Simulation summary

PBEsol run on ordered Sc0.5Al0.5N [#26] finished: volume per atom = 11.7 Å³/atom
vdW-DF-cx run on InTiZnGa [Pmmm] finished: volume per atom = 16.6 Å³/atom
r²SCAN run on Ba2IrPdO6 (barium iridium palladium oxide) [#225] (remark: not the ground state) finished: volume per atom = 13.9 Å³/atom
r²SCAN+D3(BJ)-ATM run on tetragonal HfSrO3 finished: volume per atom = 13.6 Å³/atom
r²SCAN run on Ba2SiGeO6 [#4] finished: volume per atom = 16.7 Å³/atom
r²SCAN run on wurtzite AlN finished: volume per atom = 10.4 Å³/atom [experiment: volume = 10.43 Å³/atom (diffraction)]
r²SCAN+SOC run on Al4GaP4Sb [#160] finished: volume per atom = 22.1 Å³/atom
PBEsol run on ordered CuS0.5Te0.5 [#115] finished: volume per atom = 20.1 Å³/atom
GFN1-xTB (tight binding) run on SnGe5C2 [R3m], +0.75% biaxial strain in the (0001) plane finished: volume per atom = 19.7 Å³/atom
PBEsol run on CsAlS2 (cesium aluminum sulfide) [#15] finished: volume per atom = 30.0 Å³/atom
PBEsol run on C5Si3 [#8] finished: volume per atom = 9.1 Å³/atom
PBEsol run on zinc-blende BN, +2.4% uniaxial strain along [111] finished: volume per atom = 6.0 Å³/atom [experiment: unstrained BN (F-43m): volume = 5.91 Å³/atom (diffraction)]
PET-OMat-S (machine-learned potential) run on face-centered tetragonal In, -0.8% uniaxial strain along [110] finished: volume per atom = 27.5 Å³/atom [experiment: unstrained In (I4/mmm): volume = 26.02 Å³/atom (diffraction)]
r²SCAN run on CaAl2GaSi (calcium aluminum gallium silicide) [#107] finished: volume per atom = 19.3 Å³/atom
PBEsol run on Ca2MgTe3 (calcium magnesium telluride) [#164] finished: volume per atom = 29.3 Å³/atom
PBEsol run on ScO2 (scandium oxide) [#2] finished: volume per atom = 10.8 Å³/atom